Calculations on GeBi3SbS7 (space group P3m1, trigonal) with rev-vdW-DF2 yield a hole mass (harmonic mean over directions) of 0.403 m_e.
Calculations on B2NSb (space group P-3m1, trigonal) with rev-vdW-DF2 yield a density of 5.564 g/cm³, a mean distance to the nearest neighbour of 2.127 Å, a lattice constant a of 2.825 Å, a lattice constant c of 6.798 Å and a mean distance from the Sb site to its 6 nearest neighbours of 2.825 Å.
Calculations on InAlO3 (space group R3c, rhombohedral) (+4.5% isotropic strain within the (0001) plane) with PBE0@PBE yield a calculated band gap of 3.88 eV.
With MS2, we obtain for altaite (PbTe) a volume of 33.6 Å³ per atom. As measured, it has a volume of 33.36 Å³/atom (120 K, diffraction).
Calculations on hcp Rh (space group P63/mmc, hexagonal) with MEAM (force field) (remark: without LO-TO splitting) yield a highest zone-center phonon of 319 cm⁻¹.
Calculations on ordered W0.5Mo0.5S1.5Se0.5 (space group P3m1, trigonal) (-1.5% strain applied along the [0001] axis) with PBE+D3(BJ) yield a volume of 17.7 Å³ per atom.
With HSE, we obtain for ordered Al0.5InGa0.5O3 (space group P-6m2, hexagonal) a calculated smallest direct gap of 3.553 eV.
Calculations on ZrPtSi (space group Pnma) (+5.4% shear strain between [001] and [010]) with MACE-MPA-0 (machine-learned potential) yield a lowest optical phonon at the zone centre (negative if imaginary) of 81.00 cm⁻¹.
Calculations on InBi (space group P4/nmm, tetragonal) (-1.2% strain applied along the [001] axis) with r2SCAN+D3(BJ) yield a mean Fermi velocity of 6.935 10⁵ m/s.
Calculations on ordered Mg0.5Zn0.5S0.5Se0.5 (space group Pmm2, orthorhombic) (-1% strain applied along the [001] axis) with PBEsol+SOC yield an electron effective mass of 0.17 electron masses.
With GGA-PBEsol, we obtain for TiTaCoAl3 (space group Amm2) (+2.25% biaxial strain in the (010) plane, other dimensions held) a density of states within about 0.2 eV of the Fermi level of 0.480 states/eV per atom, an energy relative to the unstrained cell of 13.45 meV/atom and a mean in-plane stress, positive in tension of 6.621 GPa.
With r²SCAN, we obtain for TiPt2NiSi4 (space group Pm) (+2% biaxial strain in the (010) plane) a density of states within about 0.2 eV of the Fermi level of 0.549 states/eV per atom.
Calculations on cubic SrTiO3 (-1% strain applied along the [110] axis) with GGA-PBE yield a calculated band gap of 1.81 eV. Experiment gives unstrained SrTiO3 (Pm-3m) a band gap of 3.2 eV (powder, photoelectrochemical photocurrent spectrum).
Calculations on cubic perovskite CaZrO3 with GGA-PBEsol yield an electron effective mass of 0.50 electron masses.
Calculations on ordered Sn0.1Si0.4Ge0.5 (space group I-4m2, tetragonal) with GGA-PBEsol yield a formation energy of 0.06 eV per atom.
With PBE+U, we obtain for Cr6MoO12 (space group R-3, rhombohedral) a lattice constant a of 9.143 Å and a lattice constant c of 8.284 Å.